Simulation summary

| Crystal | Symmetry | System | Functional | Remark | Result | experiment |
|---|---|---|---|---|---|---|
| trigonal CaBi2O6 | P-31m, no. 162 | - | r²SCAN | - | bulk modulus B_0 91 GPa | - |
| cubic PtGe2 | Fm-3m, no. 225 | lattice fixed to that of PtSn2 | optB86b-vdW | - | lowest zone-centre optic mode frequency (negative when imaginary) 72.14 cm-1 | - |
| hexagonal TaWPt6 | P-6m2, no. 187 | - | HSE | - | density of electronic states g(E) within roughly 0.2 eV on either side of the Fermi level 0.288 states/eV per atom | - |
| monoclinic SrCaZnS3 | C2/c, no. 15 | - | TASK | - | hole eff. mass (directional harmonic avg.) 0.787 mₑ | - |
| hexagonal Mg3BN3 | P6_3/mmc, no. 194 | -1.5% biaxial strain parallel to (0001) | rev-vdW-DF2 | - | calculated band gap E_g 1.29 eV | - |
| rhombohedral Al5N2As3 | R3m, no. 160 | - | GGA-PBEsol | - | lowest zone-centre optic mode frequency (negative when imaginary) 49.11 cm-1 | - |
| cubic AuCu4Ag | F-43m, no. 216 | - | GGA-PBEsol | without LO-TO splitting | highest-frequency Γ mode without LO–TO splitting 344 cm-1 | - |
| LuZr3 | P4/mmm | - | GGA-PBEsol | - | resistivity–mean free path product in the basal plane 8.238 10⁻¹⁶ Ω m²; ρ × λ parallel to the c axis 9.738 10⁻¹⁶ Ω m² | - |
| hexagonal NaLuO2 | P6_3/mmc, no. 194 | -1% uniaxial deformation along [1-100] | HSE | - | calculated band gap E_g 5.34 eV | - |
| tetragonal BiNbO4 | I4_1/a, no. 88 | - | DFT-LDA | - | m_e* 0.95 mₑ | - |
| tetragonal CsLi2TeBr | I4mm, no. 107 | lattice fixed to that of CsLi2TeCl | GGA-PBEsol | - | ⟨d_NN⟩ 2.879 angstrom; average of the 4 shortest interatomic distances from the Br site 2.661 angstrom | - |
| tetragonal YVS4 | I4_1/amd, no. 141 | - | HSE | - | calculated band gap E_g 1.43 eV | - |
| CrB-type ZrSi | - | - | HSE | - | volume per atom 17.4 Å³ per atom | volume = 17.49 Å³/atom (diffraction) |
| rhombohedral Pb7S5Se2 | R3m, no. 160 | - | GGA-PBEsol | - | m_e* 0.60 mₑ | - |
| Ca2AgO6I | R3 | +3% uniaxial strain along [1-100] | r²SCAN-L | - | calculated band gap E_g 1.40 eV | - |
| tetragonal Ni2PtMn | P4/mmm, no. 123 | - | r²SCAN | without LO-TO splitting | highest-frequency Γ mode without LO–TO splitting 262 cm-1 | - |
| orthorhombic RuIr2 | Cmcm, no. 63 | - | r²SCAN-L | - | calculated band gap E_g 0.00 eV | - |
| orthorhombic Ga4P2AsSb | Pmm2, no. 25 | - | GGA-PBEsol | - | formation energy per atom -0.26 eV/atom | - |
| tetragonal Mg5S4Te | I-4m2, no. 119 | - | HSE | - | calculated band gap E_g 2.54 eV | - |
| trigonal NaLaHgBr6 | P312, no. 149 | P = 1 GPa | r²SCAN | - | volume per atom 32.2 Å³ per atom | - |
| tetragonal Cs2NaAsBr2Cl4 | I4/mmm, no. 139 | - | r²SCAN | - | lowest zone-centre optic mode frequency (negative when imaginary) 21.67 cm-1; mean high-frequency relative permittivity 3.306; zero-frequency electronic refractive index (directional average) 1.818; optical anisotropy Δn (n_e − n_o) 0.075 | - |
| tetragonal Cd5STe4 | I-4, no. 82 | - | HSE | - | formation energy per atom -0.62 eV/atom | - |
| trigonal Cs2La2SSe3 | P3m1, no. 156 | +0.75% biaxial strain parallel to (0001) | GGA-PBEsol | - | lowest zone-centre optic mode frequency (negative when imaginary) 31.77 cm-1; mean high-frequency relative permittivity 5.339; zero-frequency electronic refractive index (directional average) 2.311; optical anisotropy Δn (n_e − n_o) -0.211 | - |
| NbV4Ge | Cmmm | - | PET-MAD-S 1.6 (machine-learned potential) | - | bulk modulus B_0 179 GPa | - |